{"formula": "Td-molybdenum ditelluride", "case": "spin-restricted", "xc": "r2SCAN+D4", "mean atomic volume [Å3/atom]": 26.3, "measured": "MoTe2 (P63/mmc): volume 24.96 Å³/atom (diffraction)"}
{"formula": "V2SiO4", "sg": "Pnma, no. 62", "xc": "r2SCAN+U", "remark": "the magnetic order is undecided", "largest site-resolved magnetic moment [μB]": 2.27, "μ0M [T]": 0.00, "energy by which FM order is favored over the best competing order [meV per magnetic atom]": -67}
{"formula": "NaLuS2 (sodium lutetium sulfide)", "sg": "R-3m, no. 166", "xc": "HSE", "calculated bandgap energy [eV]": 3.23}
{"formula": "HfCuGe2", "sg": "P4/nmm", "case": "(001) surface", "xc": "r²SCAN", "remark": "on the Hf side of (001), next to Hf", "Ea(H2O* dissociation, r2SCAN) [eV]": 0.59, "transition-state (TS) energy for H2O splitting at the r2SCAN level [eV]": -0.333, "r2SCAN energy of H2O fragments coadsorbed on neighboring sites [eV]": -2.33}
{"formula": "PrEuPd4", "sg": "F-43m", "case": "(111) surface", "xc": "r²SCAN", "surface energy [J/m^2]": 1.28}
{"formula": "AgHg2InSe4", "sg": "Cm", "case": "(20-1) surface", "xc": "RPBE", "remark": "relaxed again to a volume 11% larger than its try's", "H adsorption energy (RPBE) [eV]": 0.64}
{"formula": "KAg7(P2O7)4", "sg": "C2, no. 5", "xc": "r²SCAN", "net magnetic moment μ [μB per atom]": 0.00}
{"formula": "Pb2TiO4", "sg": "Pnma, no. 62", "xc": "HSE", "calculated Eg^dir [eV]": 3.96, "calculated band gap in the presence of spin-orbit coupling [eV]": 3.25}
{"formula": "SrGa2As2O7", "sg": "R32, no. 155", "xc": "HSE06+D3", "calculated Eg^dir [eV]": 5.54, "calculated band gap in the presence of spin-orbit coupling [eV]": 5.38, "theoretical density [g/cm³]": 4.27, "energy above the convex hull of competing phases [meV atom⁻¹]": 32}
{"formula": "Hf8Ge(CN2)15N2", "sg": "P1, no. 1", "xc": "r2SCANh", "heat of formation [eV atom⁻¹]": -0.58}
{"formula": "Rb2Pt(IO3)6", "sg": "R-3, no. 148", "xc": "HSE", "calculated bandgap energy [eV]": 4.06}
{"formula": "zinc-blende magnesium telluride", "xc": "r2SCAN+rVV10", "surface energy of the most stable (001) termination [J/m^2]": 0.648}
{"formula": "La5RhBi2", "sg": "Pnma", "xc": "r2SCAN+rVV10", "mean atomic volume [Å3/atom]": 31.9}
{"formula": "AlNbBr8", "sg": "Cmcm, no. 63", "xc": "r2SCAN+rVV10", "net magnetic moment μ [μB per atom]": 0.00}
{"formula": "BiGaTe2", "sg": "R-3m, no. 166", "xc": "r2SCAN+rVV10", "rigidity modulus [GPa]": 32, "elastic modulus (E) [GPa]": 75}
{"formula": "Zn2SiTe4 (001) surface", "sg": "I-4, no. 82", "xc": "r2SCAN+rVV10", "remark": "about 0.5 eV more on a face of like energy", "VBM depth below vacuum (semi-local functional) [eV]": 5.02, "semilocal EA [eV]": 3.81}